In the lab, unstrained ZnTe (F-43m) shows a volume of 28.22 Å³/atom (diffraction). At the PBE level, ZnTe (F-43m) (+2.4% biaxial strain in the (001) plane) shows an average volume per atom of 30 Å³ per atom. At the PBEsol level, RuCuAl4 (P4/mmm) (+1.5% biaxial strain in the (110) plane) shows a relative change in the (110) interplanar spacing of -1.491 %. Experimentally, CdS (P63mc) has a volume of 25.12 Å³/atom (diffraction). According to SevenNet-l3i5+D3(BJ) (machine-learned potential), wurtzite CdS (P63mc, hexagonal) has an average volume per atom of 25 Å³ per atom. According to PET-OMAD-S (machine-learned potential), ScZnAlO4 (R3m, rhombohedral) ((0001) biaxial strain, ε = -1%) has a strain-induced change in total energy of 2.119 meV atom⁻¹ and an average in-plane stress (σxx + σyy)/2 (tensile > 0) of -3.215 GPa. According to PET-MAD-S 1.6+D3(BJ) (machine-learned potential), InGa7Te3Se5 (P3m1, trigonal) has a GH of 17.95 GPa, an isotropic Young's modulus in the Voigt–Reuss–Hill (VRH) scheme of 44.71 GPa, a c11 of 82.87 GPa, a c12 of 21.75 GPa, a c13 of 9.81 GPa and a c33 of 37.94 GPa. At the MACE-MPA-0 (machine-learned potential) level, Ba2TiVS6 (P-3m1) shows a heat of formation of -1.5 eV per atom. According to PBEsol, NaBiRu2O6 (P4mm, tetragonal) has a DOS near EF (about ±0.2 eV) of 0.569 states/eV per atom and an electron spin polarization in an energy window around EF of -5.49 %. At the PBE level, CuFeP (P-62m, hexagonal) (external pressure of 2 GPa) shows a computed bandgap of 0.0 eV.